| compound | space group | system | theory | remark | result | experiment |
|---|---|---|---|---|---|---|
| NdIr2 | Fd-3m | - | DFT-r2SCAN | - | formation energy -0.78 eV per atom | formation enthalpy = -203 kJ/mol (give or take 0.016, by direct synthesis calorimetry) |
| bronze-phase titania | - | (100) slab, on: cation | DFT-r2SCAN | - | E_ads (NH3, metal/metalloid ion site) -1.08 eV | - |
| SmAu4Si2 | Cmmm | - | DFT-r2SCAN | - | cell volume per atom 18.5 A^3/atom | - |
| strontia | #194 | (11-216) slab | DFT-r2SCAN | on (1 1 −2 16), C next to Sr, H to O and Sr | r2SCAN CH4(g) dissociative chemisorption barrier 0.34 eV; dissociation barrier of adsorbed CH4 (r2SCAN) 0.53 eV; TS energy for CH4 bond scission calculated with the r2SCAN meta-GGA 0.34 eV | - |
| BaGa4O7 | P312 | - | DFT-HSE06 | - | calculated electronic band gap 4.91 eV | - |
| Ti2Sr3BaGe2O12 | #224 | Na_Sr defect | the study of a defect (r²SCAN, against HSE06's band edges, with one trapped carrier's self-interaction removed) | - | formation energy of the defect with the Fermi level at mid-gap, under growth conditions that favour it 0.13 eV | - |
| SnZrO3 | #148 | - | G0W0@r²SCAN (with r²SCAN's spin-orbit coupling added) | - | minimum vertical band gap from one-shot GW with spin-orbit coupling 4.55 eV; calculated energy difference between the lowest direct and fundamental quasiparticle gaps (G₀W₀ including spin–orbit coupling) 0.89 eV | - |
| Sn2PdCaO6 | #65 | - | r²SCAN+rVV10 | - | cell volume per atom 12.5 A^3/atom | - |
| GaLa2N3 | #15 | (010) slab, atoms: as cut | r²SCAN+rVV10 | - | depth of the valence band maximum below the vacuum level in semilocal DFT 2.47 eV; EA (semi-local DFT) 0.41 eV | - |
| Pb4Pt3Ir | #11 | (001) slab | DFT-r2SCAN | - | WF 4.01 eV | - |
| MgO2 | Pa-3 | (100) surface | r²SCAN+rVV10 | - | ionisation energy 5.95 eV | - |
| In2CdSe3S | #166 | - | the study of doping limits (r²SCAN+rVV10, against HSE06's band edges) | - | p-type doping limit relative to the valence band maximum 0.78 eV; n-type doping limit below the CBM -0.66 eV | - |
| TcW7Ba23NaO48 | #216 | - | r²SCANh | - | cell volume per atom 17.0 A^3/atom | - |
| Mo3Hg2I7Cl | #2 | - | r²SCAN+rVV10 | - | formation energy -0.44 eV per atom | - |
| MoAl3O6 | #155 | - | r²SCAN+U | - | density ρ 4.89 g/cm³; E_compound − E_competing phases 25 meV/atom | - |
| Ni2CuTe2 | #25 | - | r²SCAN+rVV10 | - | cell volume per atom 17.4 A^3/atom | - |
| AgY3SiSe7 | #146 | - | r²SCAN+rVV10 | - | bulk modulus B_0 44 GPa | - |
| Lu3BiB4O12 | #146 | - | DFT-r2SCAN | - | E_ST (electron) 1.46 eV; energy of the self-trapped electron level below the conduction band edge 3.30 eV; self-trapping energy of a metal- or metalloid-centered electron polaron 1.46 eV | - |
| chalcopyrite lithium gallium ditelluride | #122 | against: water | G0W0@r²SCAN | - | calculated E_g (G0W0) 2.95 eV | band gap = 2.41 eV |
| CoBe4Si | F-43m | - | DFT-r2SCAN | - | magnetic moment 0.00 μB/atom | - |
| Pb2Cs2O3 | #63 | - | DFT-HSE06 | - | calculated electronic band gap 2.55 eV | - |
| Ga2GeTe | P-4m2 | face: (0 0 1) | r²SCAN+rVV10 | - | surface energy of the most stable (001) termination 0.71 J/m^2 | - |
| Be13C5N2 | #62 | - | DFT-r2SCAN | - | magnetic moment 0.00 μB/atom | - |
| Ga4ZrTm | #44 | (103) slab | DFT-r2SCAN | - | surface energy 1.20 J/m^2 | - |